{"compound": "tetragonal CaCuS₂", "space_group": "P4/mmm, no. 123", "method": "WC", "volume [Å³/atom]": 19.3}
{"compound": "tetragonal Fe₅B₂Si", "space_group": "I4/mcm, no. 140", "system": "-2.4% equibiaxial strain in (001)", "method": "PET-OMat-S (machine-learned potential)", "volume [Å³/atom]": 9.5}
{"compound": "tetragonal BaMo₂As₂", "space_group": "I4/mmm, no. 139", "method": "PBE", "volume [Å³/atom]": 22.4}
{"compound": "trigonal Cd₃SSe₂", "space_group": "P-3m1, no. 164", "method": "PBE", "volume [Å³/atom]": 22.7}
{"compound": "Cu3Au-type TaIr₃", "method": "PBE", "volume [Å³/atom]": 15.1, "lab value": "volume 14.67 Å³/atom (diffraction)"}
{"compound": "rhombohedral Cd₇S₄Se₃", "space_group": "R3m, no. 160", "method": "PBEsol", "volume [Å³/atom]": 26.2}
{"compound": "orthorhombic CsRbIn₂BrCl₅", "space_group": "Imm2, no. 44", "method": "PBEsol", "volume [Å³/atom]": 33.1}
{"compound": "La5N4Sb", "space_group": "C2/m", "method": "PET-OMat-S (machine-learned potential)", "volume [Å³/atom]": 22.8}
{"compound": "monoclinic zirconium disulfide", "space_group": "P2₁/c, no. 14", "method": "MACE-MPA-0+D3(BJ) (machine-learned potential)", "volume [Å³/atom]": 19.3}
{"compound": "HfTiO4", "space_group": "Pmc21", "method": "PET-OMAD-S (machine-learned potential)", "volume [Å³/atom]": 18.3}
{"compound": "orthorhombic Ba₂FeAs₂", "space_group": "Ibam, no. 72", "method": "PBE", "volume [Å³/atom]": 30.1}
{"compound": "In3AlGa2P6", "space_group": "P31m", "method": "r2SCAN", "volume [Å³/atom]": 23.0}